YbCrAs (space group P4/nmm)
functional: r²SCAN
density: 8.36 g/cm³
energy above competing phases: 85 meV/atom
cohesive energy: 3.66 eV/atom
states at Fermi level: 0.38 per eV per atom

calcium metaborate-I, spin polarisation off
functional: r²SCAN+rVV10
volume: 11 Å³/atom
experiment: CaB2O4 (Pbcn): volume = 10.98 Å³/atom (diffraction)

BaCrSi2O6 (space group I4/mmm)
functional: r²SCAN+rVV10
energy of formation: -3.0 eV/atom

rhombohedral CsGeCl3 (space group R3m)
functional: DD-RSH-CAM with spin-orbit coupling
computed excess of the least direct gap over the band gap by DD-RSH-CAM: 0.00 eV

Cu2HgS2 (space group C2)
functional: r²SCAN
volume: 20 Å³/atom

LaPdSnGe2 (space group P4mm)
functional: PBEsol
energy of formation: -0.7 eV/atom

YHfTaO6 (space group Cc)
functional: HSE06
computed least direct gap: 5.80 eV

ScZnSi (space group I-4m2), no spin
functional: r²SCAN
energy of formation: -0.5 eV/atom

CaFe2O4 (space group R3m)
functional: r²SCAN+U
net moment: 0.7 μB/atom

Li4BeN2 (space group P63/mmc)
functional: r²SCAN
computed band gap: 2.4 eV

Mg2TiF6 (space group P42/mnm)
functional: r²SCAN
volume: 12 Å³/atom

ordered Cs0.5Rb0.5FeTe2 (space group Cm)
functional: r²SCAN+rVV10
largest atomic moment: 3.32 μB
magnetisation: 0.00 T
lead of parallel spins over the best other order: -375 meV per magnetic atom

KPdSn4 (space group I4/mcm)
functional: r²SCAN
volume: 30 Å³/atom

Hg6B8O15 (space group Cmcm)
functional: r²SCAN+rVV10
volume: 12 Å³/atom

type-d potassium copper trifluoride
functional: PBE
energy of formation: -2.1 eV/atom

Mn2Co4GaAs (space group P4/mmm), transition: Curie
functional: PBE force theorem, mean field
mean-field Curie temperature by the force theorem: 1146 K

GdRhAs (space group I41md)
functional: r²SCAN
net moment: 0.0 μB/atom

CsTlPdF6 (space group F-43m)
functional: r²SCAN
computed band gap: 0.8 eV

GdPtCu3Zn (space group P-6m2)
functional: r²SCAN
computed band gap: 0.0 eV

stannite Cu2ZnGeSe4 (space group I-42m)
functional: HSE06
volume: 22 Å³/atom
experiment: volume = 21.73 Å³/atom (diffraction)

ZrOsBe (space group P-62m)
functional: r²SCAN
energy of formation: -0.5 eV/atom

half-Heusler TiPtSn (space group F-43m)
functional: r²SCAN
density: 10.14 g/cm³
energy above competing phases: -260 meV/atom
cohesive energy: 5.48 eV/atom

MgCr2VS6 (space group R-3)
functional: r²SCAN+rVV10
net moment: 0.7 μB/atom

NaSiAsO5 (space group C2/c)
functional: r²SCAN
net moment: 0.0 μB/atom